According to r2SCAN, the Cr3AlC2(10-11) surface (P6_3/mmc) has a γ_surf of 1.82 J/m2. According to HSE06, LiAg23S8F8 (P1) has a computed bandgap energy of 1.54 eV. According to r2SCAN, Nb2B3 (Cmcm) has an elastic shear modulus of 222 GPa and a tensile modulus of 529 GPa. According to r2SCAN, the TcFe4(117) surface (Fmmm) has a γ_surf of 2.64 J/m2. According to an estimate of Ce³⁺'s light (PBEsol ΔSCF and a learned potential's force constants, scaled to measurement), β-Gd2B4O9 has a predicted energy of the 5d–4f luminescence of Ce³⁺ of 3.81 eV. According to HSE06, Ga8As7P (F-43m) has a computed E_g (with SOC) of 1.32 eV, a density of 5.11 g/cm³ and a formation energy with respect to competing phases of 4 meV per atom. According to r2SCAN, the (310) surface of BaNi2Al3 (Cmcm) (no spin) has a γ_surf of 1.16 J/m2. According to r2SCAN+rVV10, the As3Se4(0001) surface (R-3m) has a vacuum work function of 4.53 eV. At the r2SCAN level, the MnCuAl2(110) surface (P4/mmm) shows a γ_surf of 1.51 J/m2. At the r2SCAN level, BaGaN (C2/m) shows a minimum anti-site pair energy of 4.09 eV. According to HSE06, Sr3CaHf4O12 (P4/mmm) has a computed bandgap energy of 5.34 eV. At the r2SCAN level, dilute-limit Cd incorporation in Ta5Au (Cmmm) shows a Cd solution energy E_sol of 0.25 eV, a solution enthalpy ΔH_sol of Cd at the solid solubility limit of 0.34 eV and a Cd solute misfit volume ΔV of 1.4 Å³.